Calculated properties

formula	space group	system	theory	remark	result	experimental value
potassium chloride	-	-	GW (G₀W₀@PBE)	-	calculated smallest direct gap 8.075 eV	band gap = 8.7 eV
NiAs-type manganese selenide	-	-	B3LYP	-	calculated smallest direct gap 2.666 eV; largest single-site spin moment (m_max) 4.344 μ_B	MnSe (F-43m): band gap = 3.4 eV (film)
CsBrF	No. 139	-	HSE03	-	calculated smallest direct gap 3.802 eV	-
GeBiSbSe4	-	freestanding sheet, biaxial in-plane strain ε = -1.2%	r2SCAN meta-GGA	-	calculated smallest direct gap 0.651 eV	-
PbSi4C5	No. 160	-	HSE06 hybrid DFT	-	calculated smallest direct gap 1.848 eV	-
R8 silicon	No. 148	-	HSE03	doubtful: the gap is so narrow that the bands may be crossed or inverted	calculated smallest direct gap 1.062 eV	Si (diamond, Fd-3m): smallest direct gap = 3.4 eV (approximate)
BaCl2	P-62m	-	HSE06 hybrid DFT	-	calculated smallest direct gap 5.846 eV	-
ordered Cd0.5Zn0.5Te	No. 156	(0001) plane strained biaxially by +1%	HSE06@PBE	-	calculated smallest direct gap 1.444 eV	-
CrFeO3	No. 161	-	vdW-DF-cx	-	calculated smallest direct gap 0.517 eV	CrFeO3 (alloy, R-3c): band gap = 1.67 eV (diffuse reflectance at room temperature)
YAlO3	I4/mcm	-	AM05	-	calculated smallest direct gap 3.653 eV	-
Pb4Sn3Te7	No. 12	-	DFT-LDA	-	calculated smallest direct gap 0.316 eV	-
KO3Br	R3m	+2.4% uniaxial strain along [1-100], other dimensions held	DFT (PBEsol)	-	calculated smallest direct gap 3.784 eV	-
MgCa2TeO6	No. 225	-	HSE06 hybrid DFT	-	calculated smallest direct gap 4.347 eV	-
Zr3GeO8	C2/m	-	PW91	-	calculated smallest direct gap 2.146 eV	-
ordered In0.25Ga0.75N	No. 8	-	revPBE	-	calculated smallest direct gap 0.833 eV	In0.25Ga0.75N (alloy, wurtzite, P63mc): band gap = 2.71 eV (film, spectroscopic ellipsometry)
15R-ZnS	R3m	-	PBE+D3(BJ)	-	calculated smallest direct gap 2.252 eV	ZnS (zinc blende, F-43m): band gap = 3.68 eV (direct, bulk)
sodium arsenide	No. 194	-	HSE06 hybrid DFT	-	calculated smallest direct gap 0.748 eV	-
ordered In0.25Ga0.75S	No. 156	-3% [1-100] uniaxial strain	DFT-LDA	-	calculated smallest direct gap 1.464 eV	-
Sc2Se2Te	No. 119	-	GW (G₀W₀@PBE)	doubtful: the step to a band edge, which was taken from another method's bands, may not hold here	calculated smallest direct gap 1.231 eV	-
ordered Ge0.25Si0.75O2	No. 150	(0001) plane strained biaxially by -2%	HSE06@PBE	-	calculated smallest direct gap 6.544 eV	-
HfTiO4	I-4m2	-	HSEsol	-	calculated smallest direct gap 4.107 eV	-
Na2BaMgPNO8	P3	+2.4% uniaxial strain along [11-20]	PBE0@PBE	-	calculated smallest direct gap 7.267 eV	-
InAl2P3	P3m1	at 8 GPa	GW (G₀W₀@PBE)	-	calculated smallest direct gap 2.901 eV	-
Sr3ZrTi2O9	No. 123	(110) plane strained biaxially by +1%	DFT (PBEsol)	-	calculated smallest direct gap 1.968 eV	-